Simulation summary

In experiments on Cu (Fm-3m), the volume is 11.83 Å³/atom (diffraction). Within CHGNet 0.3.0 (machine-learned potential), copper (Cu) is found to have a cell volume per atom of 11.8 A^3/atom.

Within vdW-DF-C09, HfZr2N3 [P-3m1] (remark: doubtful: it includes the strain energy of another functional's geometry) is found to have a ΔEf of -2.25 eV atom⁻¹.

Within PBE+D3(BJ), a freestanding sheet of PtHfSe2Te2 [Pm] (2 layers) (remark: doubtful) is found to have a work function of 5.03 eV.

GeBi2Te4 [R-3m] was studied in rVV10, where its direction-averaged hole mass mh (harmonic mean) equals 0.103 m₀.

Within WC, the (110) surface of B2 LuAu [Pm-3m] (20.0 Å film) is found to have a density of states N(E) averaged over approximately EF ± 0.2 eV of 0.571 states/eV per atom.

Si3CGe2 (100) [Imm2] (5.5 Å film) was studied in PBE, where its mean NN distance equals 2.069 Å, its extent of the slab's atomic coordinates along the surface normal equals 4.593 Å and its shortest nearest-neighbor distance equals 1.807 Å.

The (10-10) surface of Ca2NH [P-3m1] (6.0 Å film) was studied in HSE06@PBE, where its electron affinity (EA) equals 1.30 eV.

B2AsN [P-4m2] was studied in PET-OMAD-S+D3(BJ) (machine-learned potential), where its Debye temperature ΘD from the average sound velocity equals 834.8 K.

Within TPSS, AlInN2 [P3m1] is found to have a direction-averaged hole mass mh (harmonic mean) of 0.351 m₀.

A freestanding sheet of vanadium diselenide (VSe2) was studied in PW91, where its density of states N(E) averaged over approximately EF ± 0.4 eV equals 0.599 states/eV per atom, its DOS spin polarization near EF equals 70.25 % and its maximum local spin moment equals 1.250 μ_B.

Within r²SCAN, a freestanding sheet of cobalt(II) bromide (CoBr2) is found to have a maximum local spin moment of 2.591 μ_B.

In3Ga2P3As2 [Cm] was studied in PBEsol, where its average electron effective mass equals 0.03 m₀.

CoAu3 [Pm-3m] was studied in PBE (remark: not the ground state), where its ΔEf equals 0.22 eV atom⁻¹.

A sheet of HfZrSnSe6 [P312] (3 layers) was studied in PET-OMat-S+D3(BJ) (machine-learned potential), where its energy of cleavage equals 0.41 J/m^2.

Pb_Ti (site 2 of 2) in HfTi2CN2 [Imm2] (1 in 10) was studied in r²SCAN, where its density of states N(E) averaged over approximately EF ± 0.4 eV equals 0.338 states/eV per atom.

Y2GaSc9N12 [C2/m] was studied in PBE (remark: doubtful: the gap is so narrow that the bands may be inverted), where its average electron effective mass equals 0.22 m₀.